We ran MACE-MPA-0 (machine-learned potential) on TiNiSi2 in P4/mmm and found that its volume is 12.5 Å³/atom.
We ran PBE on orthorhombic LaYO₃ in Pnma and found that its mean electron mass is 2.26 m_e.
When F2 Hf1 N2 V1 in Pm (shear strain of +2.25% between the [100] and [010] directions) is calculated with PBEsol (remark: doubtful), the shear stress is -0.629 GPa.
When Al4 S1 Se2 Te1 in P3m1 is calculated with PBE+D4, the hole mass (harmonic mean over directions) is 0.309 m_e, the shear modulus (Hill average) is 19.46 GPa, the Young's modulus (Hill average) is 48.73 GPa, the elastic constant C11 is 93.38 GPa and the elastic constant C12 is 24.25 GPa.
When PbNbO3 in Pm-3m is calculated with PBE, the energy of formation is -1.99 eV/atom.
We ran LDA+U on double perovskite Ba2FeMoO6 in Fm-3m (+1.5% uniaxial strain along [111]) and found that its net moment is 0.40 μB/atom. Measurements on unstrained Ba2FeMoO6 (Fm-3m) find a saturation moment per atom of 0.37 μB (polycrystal, 8 K, SQUID magnetometry).
When Li2TaNbO6 in C2 (+1% uniaxial strain along [001]) is calculated with PBEsol, the lattice constant a is 5.042 Å, the lattice constant b is 9.592 Å, the lattice constant c is 5.094 Å, the density is 5.295 g/cm³, the mean distance to the nearest neighbour is 1.978 Å and the shortest distance from O to its first shell of neighbours is 1.951 Å.
We ran PBE on Ni3 Pd1 in Pmmm and found that its net moment is 0.57 μB/atom. In experiments on Ni0.75Pd0.25 (alloy, Fm-3m), the saturation moment per atom is 0.59 μB.
We ran PBEsol on ZrTiNb4N6 in C2 (-0.8% biaxial strain in the (001) plane) and found that its volume is 10.4 Å³/atom.
We ran PBE on Au2 Ni3 Sn2 in C2/m (+1.5% uniaxial strain parallel to [001]) and found that its lattice constant a is 11.91 Å, its lattice constant b is 4.048 Å, its lattice constant c is 5.361 Å, its density is 10.95 g/cm³, its mean distance to the nearest neighbour is 2.594 Å and its shortest distance from Ni to its first shell of neighbours is 2.583 Å.
When Mg3 O4 Zn1 in Pm3̄m (shear strain of +1.2% between the [001] and [110] directions) is calculated with HSE06@PBE, the calculated smallest direct gap is 4.829 eV.
We ran r²SCAN on Hg3 Se1 Te2 in C222 and found that its volume is 33.6 Å³/atom.
When Al3 Ga1 N4 in P3m1 is calculated with PET-MAD-S 1.6 (machine-learned potential), the energy of formation is -1.40 eV/atom.
When Cu1 Os1 Zr2 in P4/mmm (+1.6% [110] uniaxial strain, lateral dimensions fixed) is calculated with SevenNet-l3i5 (machine-learned potential), the energy relative to the unstrained cell is 2.835 meV/atom and the uniaxial stress, positive in tension is 3.149 GPa.
When Al1 Ga6 In1 N8 in Pm (biaxially strained by +1% in the (010) plane) is calculated with PET-OMat-S (machine-learned potential), the energy relative to the unstrained cell is 2.562 meV/atom and the mean in-plane stress, positive in tension is 3.393 GPa.
When a sheet of Ge2PBr (-1% biaxial strain in its plane) is calculated with HSE03, the calculated smallest direct gap is 1.632 eV.
When 3C-SiC in F-43m (+4.5% biaxial strain in the (001) plane, other dimensions held) is calculated with PBEsol+D3, the calculated band gap is 0.92 eV. In experiments on unstrained SiC (3C, zincblende, F-43m), the band gap is 2.4 eV (298 K).
We ran PET-OMAD-S (machine-learned potential) on BC8 Ge (remark: without LO-TO splitting) and found that its top optical phonon is 250 cm-1. In experiments on Ge (diamond type, Fd-3m), the highest zone-centre phonon is 301 cm⁻¹ (Raman scattering).
We ran PBE on Sr2HfRuO6 in P4/mmm and found that its energy of formation is -2.52 eV/atom.
We ran PBE on double perovskite Sr₂IrCoO₆ in I4/m and found that its energy of formation is -1.67 eV/atom.
When Cd1 Mg1 O6 Sn2 in R3 (at 5 GPa) is calculated with LDA, the hole mass (harmonic mean over directions) is 1.999 m_e.
We ran PET-OMAD-S (machine-learned potential) on Ga1 In1 O4 Zn1 in R3m (biaxially strained by +2% in the (0001) plane) and found that its volume is 11.9 Å³/atom.
When Al2 C2 Ti1 W3 in P3̄m1 (P3̄m1 chemical order, 0% hetero-pairs) is calculated with PBEsol, the density is 10.68 g/cm³, the mean distance to the nearest neighbour is 2.272 Å, the lattice constant a is 2.995 Å and the lattice constant c is 27.13 Å.
We ran PBE on Nb5 Ti2 in C2/m and found that its volume is 17.9 Å³/atom.
When LaAlO3 in I4/mcm (-1.5% uniaxial strain along [001]) is calculated with PBE, the volume is 11.1 Å³/atom. When unstrained LaAlO3 (Pm-3m) is measured, the volume is 11.11 Å³/atom (diffraction).
We ran SevenNet-l3i5 (machine-learned potential) on Cd1 Cr2 Te4 in Fd3̄m and found that its bulk modulus is 52 GPa.
When TiO2(B) in C2/m (at 6 GPa) is calculated with PBE, the lattice constant a is 12.14 Å, the lattice constant b is 3.721 Å, the lattice constant c is 6.551 Å, the density is 3.750 g/cm³, the mean distance to the nearest neighbour is 1.847 Å and the shortest distance from O to its first shell of neighbours is 1.763 Å. Experimentally, TiO2 (C2/m) has a = 12.197, b = 3.754, c = 6.535 Å (on the paper's own axes). Experimentally, TiO2 (TiO2(B), monoclinic, C2/m) at ambient pressure has a density of 3.73 g/cm³.
When Al1 In1 O5 Zn2 in P6₃/mmc (biaxially strained by -1% in the (0001) plane) is calculated with LDA, the volume is 10.9 Å³/atom.
We ran r²SCAN on C40 VSi₂ and found that its bulk modulus is 189 GPa. In experiments on it, the bulk modulus is 167.2 GPa (single crystal, Hill average of measured single-crystal elastic constants).
We ran HSEsol on Cd2 Te3 Zn1 in Cm (Cm site ordering) and found that its calculated band gap is 1.62 eV.
We ran PBEsol on C3 Hf4 N1 in R3̄m and found that its density of states within about 0.2 eV of the Fermi level is 0.153 states/eV per atom.
We ran PBEsol on Ag1 Au1 In2 Sn6 in C2 and found that its energy of formation is -0.07 eV/atom.